[RPBE] mullite-type Ga4Bi2O9: modulus of elasticity in shear (isotropic) = 46.4 GPa, orientation-averaged Young's modulus = 116 GPa, isotropic Poisson's ratio = 0.252, c11 = 116 GPa, c12 = 53.9 GPa, c13 = 41.7 GPa
[MS2] MgCaSiO4 olivine: modulus of elasticity in shear (isotropic) = 57.9 GPa, orientation-averaged Young's modulus = 148 GPa, isotropic Poisson's ratio = 0.275, c11 = 155 GPa, c12 = 78.5 GPa, c13 = 60.6 GPa; vs experiment: shear modulus = 55.2 GPa (monticellite (olivine), single crystal, 298 K, isotropic average)
[r2SCAN+rVV10] BeTe (space group F-43m, #216): modulus of elasticity in shear (isotropic) = 42.9 GPa, orientation-averaged Young's modulus = 104 GPa, isotropic Poisson's ratio = 0.214, c11 = 103 GPa, c12 = 39.9 GPa, c13 = 39.9 GPa; vs experiment: BeTe (F-43m): C11 = 89 GPa (film, Raman frequencies of folded acoustic phonons)
[optB88-vdW] half-Heusler ZrCoSb (space group F-43m): modulus of elasticity in shear (isotropic) = 76.4 GPa, orientation-averaged Young's modulus = 193 GPa, isotropic Poisson's ratio = 0.265, c11 = 266 GPa, c12 = 72.4 GPa, c13 = 72.4 GPa; vs experiment: Young's modulus = 207 GPa (half-Heusler, polycrystal, spark plasma sintered, PEM)